Computed values

formula	space group	case	functional	remark	result	expt.
tetragonal barium tungstate	-	with r2SCAN cell and atomic positions	HSE06 with spin-orbit coupling	-	calculated energy band gap 6.3 eV	-
C49 zirconium disilicide	-	-	LAK	-	elastic constant C33 299 GPa; elastic constant C44 108 GPa; elastic constant C66 114 GPa	-
beta-cesium sulfate	-	-	PBE0	-	enthalpy of formation -1.9 eV/atom	formation enthalpy -1443 kJ/mol, or -2.1366 eV/atom (298 K)
NaBO2 (sodium metaborate)	R-3c, rhombohedral	-	revPBE	-	a-axis length 12.113 Å; c-axis lattice parameter 6.861 Å	a = 11.94, c = 6.49 Å
CaWO4	I41/a	-	B3LYP	the highest of several in any direction	ω_LO(Γ) 901 cm⁻¹	-
Bi4GeTe7	P-3m1, trigonal	cell and ions relaxed in r2SCAN+rVV10	HLE17	-	calculated energy band gap 0.9 eV	band gap 0.21 eV (powder, temperature dependence of resistivity in the intrinsic region)
inverse spinel magnesium indium sulfide	Imma, orthorhombic	-	HSE06	-	enthalpy of formation -1.0 eV/atom	-
Na2In2SiS6	Cc	-	PBE	-	enthalpy of formation -0.9 eV/atom	-
GdFeO3	Pnma	-	optB88-vdW	in its own antiferromagnetic order	magnetic moment per atom 0.0 μ_B/atom	saturation moment per atom 0.0098 μB (orthoferrite, in a saturating field, weak ferromagnetic moment of canted antiferromagnet)
NdTe2 (neodymium ditelluride)	P4/nmm, tetragonal	-	optB88-vdW	-	cell volume per atom 31 Å^3/atom	volume 29.30 Å³/atom (diffraction)
NiSO4·H2O	C2/c	-	r²SCANh	-	incompressibility 69 GPa	bulk modulus 60 GPa (monoclinic kieserite type (alpha), high-pressure crystallography)
zinc blende beryllium telluride	-	with r2SCAN cell and atomic positions	LC-ωPBE	-	calculated energy band gap 6.9 eV	band gap 2.8 eV (indirect)
PbFeO(BO3)	Pnma, orthorhombic	-	BLYP	-	a-axis length 7.482 Å; b 6.102 Å; c-axis lattice parameter 8.504 Å	a = 7.009, b = 5.941, c = 8.334 Å (293 K, diffraction, on the paper's own axes)
diamond-cubic Ge	Fd-3m	-	vdW-DF-cx	-	calculated energy band gap 0.0 eV	-
Mo5Ge3	P63/mcm, hexagonal	-	B3LYP	-	m_spin(Mo) 0.50 Bohr magnetons	-
CaFe4Sb12 skutterudite	-	-	r²SCAN+rVV10	-	enthalpy of formation -0.1 eV/atom	-
GaP (gallium phosphide)	-	-	PBE	without LO-TO splitting	highest optical phonon frequency at Γ 345 cm⁻¹	highest zone-centre phonon 367.3 cm⁻¹ (zinc blende, 300 K, Raman scattering)
hausmannite (manganese(II,III) oxide)	-	after r2SCAN+U structural relaxation	RPA	from α-Mn and O₂ molecules	enthalpy of formation -2.1 eV/atom	formation enthalpy -1382 kJ/mol
Sr5Nb4O15	P-3c1, trigonal	-	revPBE+D3	-	ε(0) 72	static permittivity 40 (polycrystal, 93% dense, microwave resonator)
Eu2ZnGe2OS6	P-421m	-	revPBE	in its own antiferromagnetic order	magnetic moment per atom 0.0 μ_B/atom	-
trirutile zinc antimonate	-	-	revPBE+D3	-	enthalpy of formation -1.4 eV/atom	-
beta-GaS	P63/mmc	-	BLYP	it relaxed far from the starting structure	cell volume per atom 38 Å^3/atom	volume 21.57 Å³/atom (diffraction)
CsTbCdSe3	Cmcm, orthorhombic	-	AM05	-	a-axis length 4.254 Å; b 16.184 Å; c-axis lattice parameter 11.044 Å	a = 4.261, b = 15.832, c = 11.11 Å (153 K, diffraction, on the paper's own axes)
W5B21	P63/m, hexagonal	-	r²SCAN+D4	-	a-axis length 8.949 Å; c-axis lattice parameter 6.329 Å	-
vanadium aluminum carbide MAX phase	-	-	BLYP	-	a-axis length 2.951 Å; c-axis lattice parameter 13.175 Å	a = 2.911, c = 13.101 Å (single crystal, single-crystal X-ray diffraction)
CsCl-type cesium iodide	Pm-3m, cubic	cell and ions relaxed in r2SCAN+rVV10	AFQMC, under hydrostatic pressure	in a supercell of 4 atoms, carried to the infinite crystal by the RPA	incompressibility 14 GPa	bulk modulus 12.6 GPa
C15 ZrCr2	Fd-3m	-	SCAN	-	enthalpy of formation 0.1 eV/atom	-
TaNi3	P21/m	-	PBE+D3	-	magnetic moment per atom 0.0 μ_B/atom	-
DyVO4	I41/amd	on the r2SCAN structure	CAM-B3LYP	4f levels left out	calculated energy band gap 7.6 eV	band gap 3.72 eV (powder, diffuse reflectance)
PrScO3 (praseodymium scandate)	Pnma, orthorhombic	-	PBE	-	cell volume per atom 13 Å^3/atom	volume 13.01 Å³/atom (298 K, diffraction)
Gd3Ga5O12 (gadolinium gallium garnet)	Ia-3d, cubic	with r2SCAN cell and atomic positions	PBE0	-	calculated direct band gap 5.89 eV	band gap 5.66 eV (single crystal, spectroscopic ellipsometry and transmittance)
rock-salt LaP	Fm-3m	-	PBE+D3	-	enthalpy of formation -1.6 eV/atom	formation enthalpy -72.2 kcal/mol (NaCl type)